Compound & Symmetry & System & Method & Remark & top zone-centre optical mode [1/cm] & observed \\
\hline
B$_2$NRh$_2$Sr & I4/mmm, no. 139 & - & HSEsol & without LO-TO splitting & 1205 & - \\
AgTi$_2$ & I4/mmm, no. 139 & -1% uniaxial strain parallel to [100] & EAM (force field) & without LO-TO splitting & 242 & - \\
A15 Mo$_3$Sn & Pm$\bar{3}$n, no. 223 & (110) biaxial strain, ε = -0.8% & r²SCAN & without LO-TO splitting & 251 & - \\
Cu$_6$NbTi$_2$ & P6/mmm, no. 191 & - & PET-MAD-S 1.6 (machine-learned potential) & without LO-TO splitting & 270 & - \\
Mg$_5$S$_3$SeTe & R3m, no. 160 & - & GGA-PBEsol & without LO-TO splitting & 388 & - \\
BaAgP & P63/mmc & - & GGA-PBEsol & without LO-TO splitting & 230 & - \\
Hf$_3$SSe$_4$Te & P3m1, no. 156 & -0.5% uniaxial strain parallel to [11$\bar{2}$0] & rVV10 & without LO-TO splitting & 283 & - \\
FH$_2$K$_3$ & I4/mmm, no. 139 & - & HSE & without LO-TO splitting & 734 & - \\
strontium oxide & F$\bar{4}$3m, no. 216 & lattice fixed to that of BaO & r²SCAN & without LO-TO splitting & 227 & unstrained SrO (Fm-3m): highest zone-centre phonon 227 cm⁻¹ (infrared dielectric response) \\
Nb$_2$Os$_3$Sn$_2$ & R3m, no. 160 & - & r²SCAN & without LO-TO splitting & 225 & - \\
Al$_2$Cu$_2$S$_3$Te & C2, no. 5 & (100) biaxial strain, ε = +2.25% & GGA-PBEsol & without LO-TO splitting & 411 & - \\
NbRh2Pt & P4/mmm & - & GGA-PBEsol & without LO-TO splitting & 213 & - \\